Crystal  Symmetry  Functional  Result  experiment
Ba1 N2 O4 Sr1 Ta2  I4mm, No. 107  HISS  theoretical VBM–CBM gap 3.29 eV  Ba1 N2 O4 Sr1 Ta2 (alloy, Pm-3m): band gap = 1.95 eV (diffuse reflectance)
In2 N1 P1  R3m, No. 160  v2-sregTM  D(E) averaged from about 0.2 eV below to about 0.2 eV above EF 0.113 states/eV per atom  -